Computed values

| Formula | Space group | Theory | Volume [A^3/atom] | expt. |
|---|---|---|---|---|
| hexagonal Ce1 Ni1 P1 | P63/mmc | DFT-r2SCAN | 18 | - |
| orthorhombic Cu2 Ga3 Mn3 Ni4 | Immm | DFT-r2SCAN | 12 | - |
| orthorhombic K1 S3 Ta1 | Pnma | DFT-r2SCAN | 28 | - |
| rhombohedral As3 Sn4 | R-3m | DFT-PBE | 26 | volume = 24.76 Å³/atom (diffraction) |
| orthorhombic Lu6 Mg1 Ni2 | Immm | DFT-r2SCAN | 23 | - |
| hexagonal Fe3 Mn3 P2 Si1 | P-6 | DFT-r2SCAN | 12 | - |
| rhombohedral Au12 K3 Si4 | R3m | DFT-r2SCAN | 26 | - |
| tetragonal uranyl dichloride | I4122 | r2SCAN+U | 50 | UO2Cl2 (Pnma): volume = 20.99 Å³/atom (diffraction) |
| rhombohedral Co3 Cr1 Na1 S5 | R3m | DFT-r2SCAN | 18 | - |
| tetragonal As2 Be1 Fe1 Rb1 | P42/mmc | r2SCAN+rVV10 | 22 | - |
| Ho3Tl2 | P4/mbm | DFT-PBE | 29 | - |
| rhombohedral Fe1 K4 O12 Te3 | R3m | DFT-r2SCAN | 13 | - |
| rhombohedral Ce2 Mn2 Zn15 | R-3m | DFT-r2SCAN | 16 | - |
| trigonal Al1 C2 Li1 O6 | P-31c | DFT-r2SCAN | 9 | - |
| CaPt(BO3)2 | R-3 | r2SCAN+rVV10 | 11 | - |
| hexagonal Sb1 Zr1 | P63/mmc | DFT-PBE | 26 | - |
| triclinic Ca2 Fe2 Na1 O5 | P1 | r2SCAN+U | 12 | - |
| orthorhombic Cu2 Ga1 Te3 | Imm2 | r2SCAN+rVV10 | 26 | - |
| rhombohedral F6 Tl1 V1 | R-3 | DFT-r2SCAN | 16 | - |
| hexagonal Co2 Cs1 In9 | P6/mmm | DFT-r2SCAN | 24 | - |
| SrHf4O9 | I-4 | DFT-r2SCAN | 12 | - |
| monoclinic Ag2 F11 Li4 | Cm | DFT-r2SCAN | 12 | - |
| (C4H14N2)(ClO4)2 | C2/m | r2SCAN+D4 | 9 | volume = 9.68 Å³/atom (296 K, diffraction) |
| monoclinic sulfur(IV) chloride | P21/m | r2SCAN+D4 | 27 | - |
| wurtzite-derived manganese germanium nitride | - | r2SCAN+rVV10 | 12 | - |
| tetragonal lithium zinc vanadate | I-4 | DFT-r2SCAN | 13 | - |
| Sr2Fe2O5 | P4/mmm | DFT-r2SCAN | 13 | Sr2Fe2O5 (Ima2): volume = 13.57 Å³/atom (diffraction) |
| monoclinic Ag1 Au1 Br2 Cl2 | C2/c | vdW-DF3-opt2 | 26 | - |
| orthorhombic Ba1 Cu2 O3 | Pmma | r2SCAN+rVV10 | 15 | - |
| cubic dicobalt silicate | Fd-3m | r2SCAN+U | 10 | Co2SiO4 (Pnma): volume = 10.57 Å³/atom (diffraction) |
| rhombohedral K1 O3 Ru1 | R-3 | r2SCAN+rVV10 | 14 | - |
| YNiIn | P-62m | DFT-r2SCAN | 20 | - |